An ultrathin sheet of SiSSe (P2₁/c) (3 layers) was studied in vdW-DF-cx, where its IP equals 6.25 eV. The (110) surface plane of Cd₂ZnSe₃ (Cmc2₁) (4.1 Å film) was studied in DFT-r2SCAN, where its IP equals 6.19 eV. Within DFT-HSE06, the (110) surface plane of Ca₂V₂O₇ (calcium pyrovanadate) (C2/m) (11.2 Å film) is found to have an IP of 7.82 eV. The (112̄0) surface plane of GaAl₂N₂P (P3m1) (10.0 Å film) was studied in DFT-PBEsol, where its IP equals 4.51 eV. Within HSE12s, the (001) surface plane of KNO₂ (potassium nitrite) (P2₁/c) (6.7 Å film) is found to have an IP of 6.57 eV. Within DFT-r2SCAN, the (11-20) surface of LiSrP (P63/mmc) (8.7 Å film) is found to have an IP of 3.34 eV. The (110) surface plane of NaGaO₂ (sodium metagallate) (I4̄2d) (3.7 Å film) was studied in MS1, where its IP equals 5.42 eV. The (010) surface plane of AgZnGaS₃ (Cm) (3.8 Å film) was studied in DFT-HSE06, where its IP equals 6.51 eV. The (0001) surface plane of Na₃ScBr₆ (P3̄1c) (19.4 Å film) was studied in DFT-HSE06, where its IP equals 8.37 eV. An ultrathin sheet of GaS (gallium monosulfide) (C2/m) (1 layer) was studied in HSE06+D3(BJ), where its IP equals 6.48 eV. Experimentally, GaS (P63/mmc) has an ionisation energy of 6.5 eV (ultraviolet photoemission in ultrahigh vacuum). Within DFT (LDA), an ultrathin sheet of Hf₄ZrSe₈Te₂ is found to have an IP of 5.33 eV. Within DFT (LDA), the (11-20) surface of MgPbSe2 (R3m) (12.0 Å film) is found to have an IP of 5.02 eV. Within DFT (LDA), the (110) surface plane of Ba₂Ta₂O₇ (C2/m) (6.2 Å film) is found to have an IP of 6.27 eV. Within DFT-PBEsol, the (112̄0) surface plane of SrIn₂N₂ (P6₃/mmc) (7.0 Å film) is found to have an IP of 3.38 eV. The (100) surface plane of ordered In₀.₈Ga₀.₂As (I4̄) (9.5 Å film) was studied in DFT (LDA), where its IP equals 4.71 eV. Within r2SCAN+D3(BJ), a sheet of SbAt3 (R-3) (1 layer) is found to have an IP of 5.87 eV. The (010) surface plane of Cu₂CdGeSeTe₃ (Cm) (12.8 Å film) was studied in N12, where its IP equals 4.72 eV. Within rVV10, a sheet of Ge3As2P (C2/m) (2 layers) is found to have an IP of 5.07 eV. The (112̄0) surface plane of CaCuSb (P6₃/mmc) (4.4 Å film) was studied in GAM, where its IP equals 3.90 eV. Within PBEsol+D3, the (010) surface plane of MgHg₂SeTe₂ (Cm) (6.8 Å film) is found to have an IP of 5.30 eV. The (100) surface plane of Ge (germanium) (P4₃2₁2) (11.9 Å film, hydrogen-capped) was studied in rMS-RPBEl, where its IP equals 4.84 eV. Within DFT-r2SCAN, the (010) surface plane of LaCO (C2/m) (7.9 Å film) is found to have an IP of 4.72 eV. Within DFT-r2SCAN, the (001) surface plane of Ta₂AlO₆ (P4₂/mnm) (17.9 Å film) is found to have an IP of 5.14 eV. Within DFT (LDA), an ultrathin sheet of WMo₃Se₄Te₄ (remark: doubtful) is found to have an IP of 5.74 eV. Within DFT-PBEsol, the (010) surface plane of ordered Mg₀.₅Zn₀.₅Te (Pna2₁) (17.7 Å film) is found to have an IP of 5.52 eV. A sheet of ThNAt (P4/nmm) (1 layer) was studied in MS0, where its IP equals 5.78 eV. The (0001) surface plane of Cs₂CeCl₆ (dicesium cerium hexachloride) (P3̄m1) (12.0 Å film) was studied in DFT-PBEsol, where its IP equals 6.96 eV. The (010) surface plane of CsAsH (C2/m) (5.6 Å film) was studied in DFT-r2SCAN, where its IP equals 1.61 eV. The (11-20) surface of Ba2SH2 (P-3m1) (8.9 Å film) was studied in DFT-PBEsol, where its IP equals 3.77 eV. Within HSEsol, the (010) surface plane of CsRbHOCl (Cm) (12.9 Å film) is found to have an IP of 4.66 eV. Within DFT-PBEsol, the (100) surface plane of InMnF₃ (Ama2) (8.1 Å film) (remark: not the ground state) is found to have an IP of 5.00 eV. Within r2SCAN+rVV10, the (010) surface plane of Sc₂S₃ (discandium trisulfide) (Fddd) (5.1 Å film) is found to have an IP of 5.97 eV.